DFT results

| Formula | Space group | Case | experiment | Functional | Remark | Result |
|---|---|---|---|---|---|---|
| tetragonal AgIn5S4Se4 | P-42m | - | - | evGW0@r²SCAN | - | theoretical widest gap near the Fermi level 1.180 eV; theoretical gap between filled and empty levels 1.180 eV |
| monoclinic hafnium trisulphide (HfS3) | P21/m | - | band gap = 1.95 eV | HISS | - | theoretical widest gap near the Fermi level 2.376 eV; theoretical gap between filled and empty levels 2.376 eV |
| triclinic ordered CuIn0.5Al0.5S1.5Se0.5 | P1 | substitutional Mn on the Cu site (site 1 of 2), site fraction 1/8 | - | HSE06 | doubtful: the moment doesn't fit the electron count, so bands are partly filled on this k-mesh | theoretical widest gap near the Fermi level 1.427 eV; theoretical gap between filled and empty levels 0.000 eV; net spin moment of the cell 4.25 μB; largest spin moment on one atom 4.389 μB |
| α-cristobalite silicon(IV) oxide | - | substitutional Fe on the Si site, 25% Fe doping | undoped SiO2 (amorphous): band gap = 8.8 eV (photoconductivity threshold taken as the gap) | DSH | doubtful | theoretical widest gap near the Fermi level 5.064 eV |
| monoclinic LaAuS2 | Pc | substitutional Te on the S site (next to 2 Au), site fraction 1/16 | - | r²SCAN+D4 | - | theoretical widest gap near the Fermi level 1.917 eV; theoretical gap between filled and empty levels 1.917 eV |
| wolframite-type nickel(II) molybdate | - | substitutional N on the O site (next to 1 Mo and 2 Ni), site fraction 1/16 | undoped NiMoO4 (P2/c): band gap = 1.7 eV (polycrystal, 295 K, optical reflectance edge) | r2SCAN | not the ground state | theoretical widest gap near the Fermi level 0.728 eV; theoretical gap between filled and empty levels 0.000 eV |
| orthorhombic HfSn3O8 | Immm | neutral O vacancy (site 1 of 3), calculated in a cell of 24 atoms | - | HSE06 | - | theoretical widest gap near the Fermi level 1.328 eV; theoretical gap between filled and empty levels 1.328 eV |
| tetragonal ordered CsMg0.5Cd0.5P | P-4m2 | substitutional In on the Cd site, site fraction 1/8 | - | HSE06 | - | theoretical widest gap near the Fermi level 1.394 eV; theoretical gap between filled and empty levels 0.000 eV |
| tetragonal Ca4AsS2Cl | I4/mmm | substitutional Si on the As site, site fraction 1/4 | - | PBEsol | - | theoretical widest gap near the Fermi level 0.630 eV; theoretical gap between filled and empty levels 0.000 eV |
| orthorhombic ordered CdS0.25Te0.75 | Pmm2 | - | - | LDA | - | theoretical widest gap near the Fermi level 0.231 eV; theoretical gap between filled and empty levels 0.231 eV |
| cubic ordered Sn0.0625Ge0.0625Si0.875 | F-43m | - | - | CAM-B3LYP | - | theoretical widest gap near the Fermi level 3.449 eV; theoretical gap between filled and empty levels 3.449 eV |
| molybdic anhydride-II | - | substitutional P on the Mo site, 6.25% P doping | undoped MoO3 (orthorhombic alpha-MoO3, Pnma): band gap = 3.2 eV | HSE06 | doubtful | theoretical widest gap near the Fermi level 2.266 eV |
| TiO2-II | Pbcn | - | TiO2 (Pbcn): band gap = 3.18 eV (powder, nanostructure, valence-loss EELS and UV-VIS diffuse reflectance) | HSE06 | - | theoretical widest gap near the Fermi level 4.190 eV; theoretical gap between filled and empty levels 4.190 eV |
| trigonal Ge6SSe3Te2 | P3m1 | neutral S-on-Se antisite defect (site 2 of 3), calculated in a cell of 36 atoms | - | evGW0@PBEsol | - | theoretical widest gap near the Fermi level 0.447 eV; theoretical gap between filled and empty levels 0.447 eV |
| trigonal Nb6Mn3O11 | P-3m1 | neutral Ar in an interstitial position, calculated in a cell of 40 atoms | - | sX-LDA | not the ground state | theoretical widest gap near the Fermi level 0.887 eV; theoretical gap between filled and empty levels 0.887 eV; net spin moment of the cell 30 μB; largest spin moment on one atom 4.697 μB |
| rhombohedral Zn13AgTi14O42 | R3 | - | - | HSE06 | - | theoretical widest gap near the Fermi level 2.543 eV; theoretical gap between filled and empty levels 1.242 eV; largest spin moment on one atom 0.483 μB |
| monoclinic YSc2Ga3N6 | C2/m | neutral N vacancy (site 1 of 2), calculated in a cell of 36 atoms | - | r²SCAN+D3(BJ) | - | theoretical widest gap near the Fermi level 0.949 eV; theoretical gap between filled and empty levels 0.000 eV |
| Cd2Zn4S5Se | Pm | - | - | HSE06 | - | theoretical widest gap near the Fermi level 2.602 eV; theoretical gap between filled and empty levels 2.602 eV |
| trigonal ordered Ga2.5Al0.5N2P | P3 | - | - | MS2 | - | theoretical widest gap near the Fermi level 0.673 eV; theoretical gap between filled and empty levels 0.673 eV |
| monoclinic CaMnGe2O7 | C2 | substitutional F on the O site (site 2 of 4), site fraction 1/21 | - | HISS | - | theoretical widest gap near the Fermi level 3.677 eV; theoretical gap between filled and empty levels 3.677 eV; net spin moment of the cell 10 μB; largest spin moment on one atom 3.475 μB |
| rhombohedral ordered Sc0.25In0.5Al0.25N | R-3m | - | - | RS-DDH | - | theoretical widest gap near the Fermi level 2.700 eV; theoretical gap between filled and empty levels 2.700 eV |
| monoclinic MgCd5Te6 | P2 | substitutional Zn on the Cd site (site 3 of 3), site fraction 1/10 | - | DD-RSH-CAM | - | theoretical widest gap near the Fermi level 2.107 eV; theoretical gap between filled and empty levels 2.107 eV |
| NiAs-type baria | P63/mmc | substitutional Ca on the Ba site, site fraction 1/18 | undoped BaO (rocksalt, Fm-3m): band gap = 4.0 eV | vdW-DF-cx | - | theoretical widest gap near the Fermi level 2.523 eV; theoretical gap between filled and empty levels 2.523 eV |
| hexagonal InGaO3 | - | substitutional Cr on the In site, site fraction 1/6 | undoped InGaO3 (β-Ga2O3 type, C2/m): band gap = 3.3 eV (approximate) | r²SCAN0 | doubtful | theoretical widest gap near the Fermi level 4.340 eV |